double perovskite BiCuCs2Cl6, at 8 GPa by GGA-PBEsol (remark: without LO-TO splitting) -> highest zone-center phonon 359 cm⁻¹
gallium(III) antimonide by GGA-PBE (remark: without LO-TO splitting) -> highest zone-center phonon 215 cm⁻¹; vs measured: highest zone-centre phonon 225.6 cm⁻¹ (zinc blende, Raman scattering)
Cu3Hf (P6_3/mmc, #194) by GGA-PBEsol (remark: without LO-TO splitting) -> highest zone-center phonon 222 cm⁻¹
TaScN2F2 (P-4m2, #115) by SevenNet-0 (machine-learned potential) (remark: without LO-TO splitting) -> highest zone-center phonon 629 cm⁻¹